Calculated properties

With DFT (LDA), we obtain for Co$_3$RuNi$_4$Si$_4$ (No. 2) a density of states within about 0.4 eV of the Fermi level of 0.786 states/eV per atom.
With HSE06+D3(BJ), we obtain for PtNO$_2$F$_6$ (No. 65) (at 4 GPa) a largest spin moment on one atom of 0.564 μB.
With MACE-MPA-0 (machine-learned potential), we obtain for TiCo$_4$Ir (No. 216) a formation energy of -0.23 eV/atom.
With PET-OMAD-S (machine-learned potential), we obtain for Ru6CuRhAl16 (C2/m) (+3% biaxial strain in the (001) plane, other dimensions held) an energy relative to the unstrained cell of 24.74 meV/atom and a mean in-plane stress, positive in tension of 8.913 GPa.
Calculations on V$_4$IrNi$_3$ (No. 166) with DFT-r2SCAN (remark: doubtful) yield a formation energy of -0.17 eV/atom.
Experiment gives ZrCo2 (Fd-3m) a volume of 13.89 Å³/atom (diffraction). Calculations on C15 ZrCo$_2$ (No. 227) with DFT-r2SCAN yield a volume of 13.3 Å³/atom.
Calculations on CsUAuTe$_3$ (No. 63) (+2.4% biaxial strain in the (010) plane) with v2-sregTM yield a density of states within about 0.4 eV of the Fermi level of 0.452 states/eV per atom, a spin polarisation near the Fermi level of 95.39 % and a largest spin moment on one atom of 2.195 μB.
With DFT-r2SCAN, we obtain for V$_4$Ru$_4$Zn$_3$Cu (No. 107) a lattice constant a of 4.201 Å, a lattice constant c of 18.10 Å, a density of 9.023 g/cm³ and a mean distance to the nearest neighbour of 2.500 Å.